First-principles data

Crystal & Symmetry & System & measured & Functional & Remark & Result \\
\hline
B2 CoFe & Pm-3m & - & volume = 11.66 Å³/atom (diffraction) & r²SCAN & - & mean atomic volume 11.4 A^3/atom \\
Ag2TiWO6 & R3 & at 6 GPa & - & GGA-PBEsol & - & computed VBM–CBM gap 1.89 eV \\
Ba2 La1 Nb1 O6 & #12 & -1.2% biaxial strain in the (001) plane & - & PET-OMAD-S (machine-learned potential) & - & lowest Γ-point phonon frequency excluding acoustic modes (imaginary reported as negative) 82.64 cm⁻¹ \\
WS$_{2}$ (tungsten disulfide) & - & nanosheet, +2% uniaxial strain in its plane, at right angles to a shortest lattice vector, other dimensions held & - & GGA-PBEsol & - & mean nearest-neighbor separation 2.401 Å; height difference Δz between the highest and lowest atoms 3.113 Å; minimum first-shell distance around W 2.401 Å; longest W–neighbour distance in the first coordination sphere 2.415 Å \\
WSeTe & P63mc & - & - & PBE+D3(BJ) & - & electron effective mass 0.42 mₑ \\
Al4 S1 Se1 Te2 & #156 & -1.5% biaxial strain in the (0001) plane & - & PBE+D3(BJ) & - & lattice strain perpendicular to the (0001) planes 0.819 % \\
2H-zinc selenide & - & - & band gap = 2.8 eV (wurtzite, 0 K, direct) & HSE06@PBE & - & computed E$_{g}$ (direct) 2.431 eV \\
A15 Zr3Au & Pm-3n & +2% biaxial strain in the (110) plane & - & GGA-PBE & - & density 9.081 g/cm³; mean nearest-neighbor separation 2.843 Å; minimum first-shell distance around Zr 2.763 Å; longest Zr–neighbour distance in the first coordination sphere 3.463 Å; lattice strain perpendicular to the (110) planes -1.821 % \\
N2 O1 Si1 Ti1 & #9 & +2.4% biaxial strain in the (001) plane & - & MACE-MPA-0+D3(BJ) (machine-learned potential) & doubtful: it relaxed to a cell whose proportions differ from the given one's by over 8% & lowest Γ-point phonon frequency excluding acoustic modes (imaginary reported as negative) 133.8 cm⁻¹ \\
K2 Ni2 O7 Sn2 & #162 & - & - & PBE+U & - & lattice parameter a 5.445 Å; c lattice constant 7.096 Å \\
Hf2 S6 Zr1 & #148 & -1% biaxial strain in the (0001) plane & - & PBE+D3(BJ) & without LO-TO splitting & highest optical phonon frequency at Γ 335 cm⁻¹ \\
Ag1 Cu1 Zr4 & #12 & +2.25% uniaxial strain along [010], other dimensions held & - & r²SCAN & - & near-Fermi-level density of states (DOS, window half-width ≈ 0.2 eV) 0.612 states/eV per atom; strain energy per atom 5.159 meV atom⁻¹; tension-positive uniaxial stress 3.624 GPa \\
La1 Na1 O6 Zr2 & #121 & +2% biaxial strain in the (001) plane & - & GGA-PBE & - & lattice strain perpendicular to the (001) planes -1.120 % \\
brookite TiO2 & Pbca & -3% biaxial strain in the (001) plane & - & GGA-PBE & - & strain energy per atom 19.79 meV atom⁻¹; average in-plane stress (tensile positive) -9.482 GPa \\
Bi1 Li2 Nb1 Se6 & #148 & - & - & GGA-PBE & - & near-Fermi-level density of states (DOS, window half-width ≈ 0.2 eV) 0.642 states/eV per atom \\
FePS$_{3}$ (iron phosphorus trisulfide) & #12 & - & - & r2SCAN+rVV10 & not the ground state & net spin moment 0.00 μ_B/atom \\